* monoclinic AlB$_2$N$_3$ (010) surface (Cm, no. 8), film thickness 4.0 Å: GLLB-SC theoretical minimum direct energy gap 3.301 eV
* hexagonal Zr$_3$Ti$_2$Si$_3$ (P6$_3$/mcm, no. 193), Hf substitutional on Ti, 25% Hf doping: r2SCAN meta-GGA N(E) within ~0.4 eV of E$_F$ 0.532 states/eV per atom
* hexagonal Na$_2$Be$_3$S$_4$ (P-6m2, no. 187): DFT (PBEsol) a-axis length 6.959 Å, cell length c 4.278 Å
* InGaNAs (P3m1), (11-20) surface, 5.6 Å film: optB86b-vdW theoretical minimum direct energy gap 0.763 eV
* tetragonal Nb$_4$CN$_2$ (100) surface (I-4m2, no. 119), film thickness 10.9 Å: DFT (PBEsol) average nearest-neighbor distance ⟨d$_{NN}$⟩ 2.119 Å, vertical distance between the film's topmost and bottommost nuclei 9.109 Å, separation of the closest pair of atoms 2.040 Å
* ilmenite-type MgSnO$_3$ (11-20) surface (R-3, no. 148), film thickness 10.5 Å: r2SCAN+D3(BJ) theoretical energy gap 1.9 eV [measured: MgSnO3 (phase not stated): optical gap 3.38 eV (film, direct allowed, spray-deposited from 1:1 Mg:Sn solution, annealed at 500 C, Tauc plot)]
* cubic LuB$_6$ (Pm-3m, no. 221): r2SCAN meta-GGA a-axis length 4.069 Å, mass density 5.912 g/cm^3, average nearest-neighbor distance ⟨d$_{NN}$⟩ 1.810 Å, average bond length from Lu to its 24 closest atoms 2.988 Å [measured: a = 4.11 Å (cubic, CsCl type), density 5.74 g/cm³ (X-ray)]
* FeCrSi2 (P21), (001) surface, 4.5 Å film: DFT (PBEsol) average nearest-neighbor distance ⟨d$_{NN}$⟩ 2.282 Å, vertical distance between the film's topmost and bottommost nuclei 2.881 Å, separation of the closest pair of atoms 2.258 Å
* W4Ni3 (Fmm2), Mn substituting for W (site 4 of 4), 6.25% Mn: DFT (PBE) N(E) within ~0.4 eV of E$_F$ 0.863 states/eV per atom, degree of spin polarisation around E$_F$ 2.70 %, total magnetic moment per cell 2.299 μB, largest single-site spin moment (m$_{max}$) 2.324 μB
* B2 MnPd (Pm-3m, no. 221): DFT (PBEsol) (remark: not the ground state; doubtful) average electron speed at the Fermi level 4.960 10⁵ m/s
* CuSnO2 (P4mm), sheet, 3 layers: DFT (PBEsol) (remark: doubtful) work function Φ 4.9 eV
* tetragonal ordered W$_{0.5}$Mo$_{0.5}$O$_3$ (P4cc, no. 103), neutral vacancy on the W sublattice, 32-atom supercell: DFT (PBEsol) mean outward relaxation of the nearest neighbours around the defect -0.013 Å, largest atomic shift in the host crystal 0.197 Å
* hexagonal Ge$_3$C (11-20) surface (P6$_3$mc, no. 186), film thickness 9.1 Å: DFT (PBE) EA 4.1 eV
* rhombohedral PbMgSe$_2$ (11-20) surface (R-3m, no. 166), film thickness 6.1 Å: DFT (PBEsol) surface energy σ 0.7 J/m^2
* trigonal HfSnS$_2$Se$_2$ (P3m1, no. 156), Sb substitutional on S (next to 3 Hf), site fraction 1/8: DFT-LDA (remark: doubtful: it includes the strain energy of another functional's geometry) substitutional energy 3.0 eV
* orthorhombic Hf$_3$Si$_3$P$_8$ (Imm2, no. 44), neutral vacancy on the P sublattice (site 3 of 4), 28-atom supercell: r2SCAN meta-GGA N(E) within ~0.4 eV of E$_F$ 0.311 states/eV per atom
* trigonal Pb$_2$SnSe$_3$ (11-20) surface (P-3m1, no. 164), film thickness 10.7 Å: r2SCAN+rVV10 surface energy σ 0.6 J/m^2
* tetragonal BaMg$_2$Zn$_2$Si$_3$ (P-4m2, no. 115): DFT (PBEsol) a-axis length 4.453 Å, cell length c 8.155 Å
* La$_2$Hf$_2$O$_7$ pyrochlore: revPBE (remark: doubtful: it includes the strain energy of another functional's geometry) ΔH$_f$ -3.6 eV per atom
* orthorhombic Fe$_2$Ni (Immm, no. 71), Al substitutional on Ni, site fraction 1/9: DFT (PBEsol) a-axis length 2.488 Å, cell length b 3.455 Å, cell length c 7.740 Å, mean distance between the dopant and its 12 nearest neighbours 2.529 Å, volumetric strain based on volume per atom 0.311 %
* tetragonal ordered Hf$_{0.5}$Ti$_{0.5}$O$_2$ (100) surface (I-4m2, no. 119), film thickness 3.9 Å: HSE03 EA 3.2 eV
* Cu2TeSe (P-6m2): r2SCAN+SOC N(E) within ~0.2 eV of E$_F$ 0.549 states/eV per atom
* monoclinic ordered SnS$_{1.5}$Se$_{0.5}$ (Cm, no. 8), nanosheet, 1 layer thick: GLLB-SC effective mass of electrons 0.38 m₀
* orthorhombic CoFe (001) surface (Imma, no. 74), film thickness 4.0 Å: DFT (PBE) theoretical energy gap 0.0 eV [measured: bulk CoFe (phase not stated): band gap 0 eV (metallic, no gap)]
* Al₄GaInP₆ (P3m1): GFN1-xTB (tight binding) cell volume per atom 22 Å³ per atom
* rhombohedral ordered In$_{0.75}$Ga$_{0.25}$N (11-20) surface (R3m, no. 160), film thickness 8.6 Å: DFT (PBEsol) ionization potential (IP) 5.2 eV
* trigonal CaMgTe$_2$ (P3m1, no. 156): AM05 (remark: doubtful: it includes the strain energy of another functional's geometry) ΔH$_f$ -1.0 eV per atom
* orthorhombic AlIn$_3$Sb$_2$Bi$_2$ (Fmm2, no. 42): PBE+D3(BJ) N(E) within ~0.4 eV of E$_F$ 0.326 states/eV per atom
* orthorhombic TiO$_2$ (Pnma, no. 62): B3LYP theoretical energy gap 4.8 eV [measured: TiO2 (anatase, I41/amd): band gap 3.2 eV]
* W2MoSi6 (C222), (001) surface, 19.8 Å film: DFT (PBE) work function Φ 4.3 eV
* Zn2SSe (P-4m2), neutral Zn-on-Se antisite, 32-atom cell, from the pure elements: DFT (PBE) defect formation energy 3.6 eV
* rhombohedral MgZnSnSiO$_6$ (R3, no. 146): MACE-MPA-0 (machine-learned potential) Debye temperature Θ$_D$ from the average sound velocity 461.1 K